In3BAs4 (R3m); GFN1-xTB (tight binding); volume per atom 23.9 Å^3/atom
cubic Laves phase YIr₂, (001) in-plane biaxial strain of -0.5%; MACE-MPA-0 (machine-learned potential); volume per atom 18.1 Å^3/atom [lab value: unstrained YIr2 (Fd-3m): volume = 17.75 Å³/atom (diffraction)]
tetragonal CrTaC₂ (P4/mmm); PBEsol; volume per atom 10.0 Å^3/atom
rhombohedral Ga₅AlN₆ (R3); PET-OMAD-S (machine-learned potential); volume per atom 11.2 Å^3/atom
monoclinic LiFeS₂O₈ (C2/m); PBEsol; volume per atom 11.4 Å^3/atom
rhombohedral Li₂RhPtGa₄ (R3̄m), (0001) in-plane biaxial strain of -1%; PBE; volume per atom 14.3 Å^3/atom
hexagonal LaCeBr₆ (P6̄); MACE-MPA-0 (machine-learned potential); volume per atom 31.8 Å^3/atom
Cd6S3Se2Te (P4/mmm); PBE; volume per atom 23.2 Å^3/atom
orthorhombic IrPtO₄ (Cmmm); SevenNet-0 (machine-learned potential); volume per atom 11.2 Å^3/atom
face-centered cubic molybdenum; LDA; volume per atom 15.3 Å^3/atom [lab value: Mo (Im-3m): volume = 15.57 Å³/atom (diffraction)]
trigonal ordered Ga₀.₂₅Al₀.₇₅As (P3̄m1), (112̄0) in-plane biaxial strain of -1.2%; PBEsol; volume per atom 18.2 Å^3/atom
rhombohedral ordered Mg₀.₄Zn₀.₆O (R3m), (101̄0) in-plane biaxial strain of -3%; MACE-MPA-0 (machine-learned potential); volume per atom 12.0 Å^3/atom